First-principles data

rhombohedral SnLaBiPbO₆ [R3] / PBEsol / computed band gap 1.77 eV
Rb3KZn2Ge2 [Pm], neutral Ge vacancy (site 2 of 2), 32-atom cell / DD-r²SCANH / net spin moment of the cell 0.000 μB / largest spin moment on one atom 0.000 μB
LaRh2P2 [I4/mmm], (100) surface, 8.3 Å film / PBEsol / surface energy 1.56 J/m2
(110)-oriented orthorhombic Ca₂CdAs₂ surface [Cmc2₁], 12.4 Å thick film / GAM / computed band gap 0.59 eV; vs measured: bulk Ca2CdAs2 (Cmc21): band gap = 1.0 eV (UV/vis absorption)
MgZr₂, (101̄1) slab, thickness ≈ 14 Å, Cd substituted for the outermost Mg / r²SCAN / work function 3.87 eV
orthorhombic Sr₂Cu₄GeAs₃ [C222], Ca-for-Sr substitution (CaSr), 1/6 substitution / r²SCAN / lattice constant a 5.981 Å / lattice constant b 5.980 Å / lattice constant c 10.25 Å / mean distance from the doped site to its 16 nearest neighbours 3.255 Å / change in volume per atom -0.907 %
NiAs-type PtSn [P63/mmc] / AM05 / density of states within about 0.4 eV of the Fermi level 0.375 states/eV per atom
trigonal TaW₃S₇Te [P3m1], neutral S self-interstitial (Sᵢ), relative to the pure elements, supercell of 36 atoms / HSE06+D3(BJ) (remark: doubtful: it includes the strain energy of another functional's geometry) / formation energy -0.49 eV
TiMo₃, (010) slab, approximately 9 Å thick, {110} in cubic notation, with tantalum replacing the outermost titanium / HSE12s+SOC / work function 4.69 eV
hexagonal UCr₆P₄ [P6̄m2], neutral Cr on the P site (CrP) (9-fold site), relative to the pure elements, supercell of 33 atoms / r²SCAN / formation energy 3.02 eV
hexagonal TiNbCSn [P6̄m2], neutral C vacancy (VC), relative to the pure elements, supercell of 32 atoms / PET-OMat-S (machine-learned potential) / formation energy 2.68 eV
cubic BaSiF₆ (barium hexafluorosilicate) [Fm3̄m] / r²SCAN+D4 / computed band gap 7.80 eV
tetragonal RhPdGa [I4mm], Cd-for-Pd substitution (CdPd), 1/9 substitution / r²SCAN+rVV10 / density of states within about 0.4 eV of the Fermi level 0.558 states/eV per atom
In3Ga3Al2P8 [P222], B substituting for Al, 1 in 4 / PBEsol / substitution energy 1.65 eV
CoGaSn [F-43m], Al substituting for Ga, 1 in 8 / PBEsol+DMFT / largest lasting moment of a d shell in the paramagnet 0.158 μB / largest instantaneous moment of a d shell 1.344 μB
tetragonal InSn₃Te₄ [P4/mmm], Pb-for-Sn substitution (PbSn) (site 1 of 2), 1/12 substitution / PBEsol / density of states within about 0.4 eV of the Fermi level 0.271 states/eV per atom